Computed values

Calculations on FeCo3P4 (iron cobalt phosphide) (space group Pmc2_1, No. 26) (pH: 0) with a Pourbaix diagram (r2SCAN, with tabulated energies of ions and oxides) yield an aqueous decomposition free energy ΔG_pbx at 0 V and pH 0 of 1.17 eV atom⁻¹, an atomic fraction lost to dissolution or gas evolution at pH 0 and 0 V (excluding O and H) of 100 % and a volume ratio of oxygen-containing solid products to the parent phase at pH 0 and 0 V of 0.0.